First-principles data

compound & symmetry & case & measured & functional & remark & result \\
\hline
Ba3Hf2PbO9 & P-3m1 & - & - & TM & - & mean electron mass 0.59 electron masses \\
CClN & Pmmn & P = 3 GPa & CClN (Pmmn) at ambient pressure: highest zone-centre phonon = 2210 cm⁻¹ (polycrystal, 78 K, Raman) & HSE06+D3 & without LO-TO splitting & top optical phonon 2364 cm⁻¹ \\
Ag2AlGaS4 & I-4 & - & - & HLE17 & doubtful & hole mass (harmonic mean over directions) 0.983 m_e \\
Mg2AuAg & Fm-3m & - & - & DFT-r2SCAN & - & resistivity at 300 K 5 μΩ cm \\
BaPb2I6 & R-3m & - & - & r2SCAN+rVV10 & - & mean electron mass 0.40 electron masses \\
Sn2O3 (tin sesquioxide) & R-3 & - & - & DFT-PBEsol & - & highest zone-centre vibration of the computed cell 616.9 cm⁻¹ \\
Pd3Zn & P-6m2 & - & - & optB86b-vdW & - & energy of formation -0.2 eV per atom \\
MgP4O8 & P-1 & - & - & DFT-PBEsol & doubtful & hole mass (harmonic mean over directions) 1.854 m_e \\
Ba3MgAg2 & P4/mmm & on the lattice of Ca3MgAg2 & - & AM05 & - & density of states within about 0.2 eV of the Fermi level 0.918 states/eV per atom \\
Cs2HOCl & P21/m & - & - & DFT-PBEsol & - & lowest optical phonon at the zone centre (negative if imaginary) 26.02 cm⁻¹; mean electronic relative permittivity 2.692; long-wavelength refractive index (mean over directions) 1.641 \\
ZrN (zirconium nitride) & P-62m & under biaxial strain of -1.2% in the (0001) plane & unstrained ZrN (NaCl type, Fm-3m): band gap = 0 eV (a metal, no gap) & DFT-HSE06 & - & theoretical band gap 0.0 eV \\
MgSc3O & Pmmm & - & - & DFT-r2SCAN & - & resistivity at 300 K 30 μΩ cm \\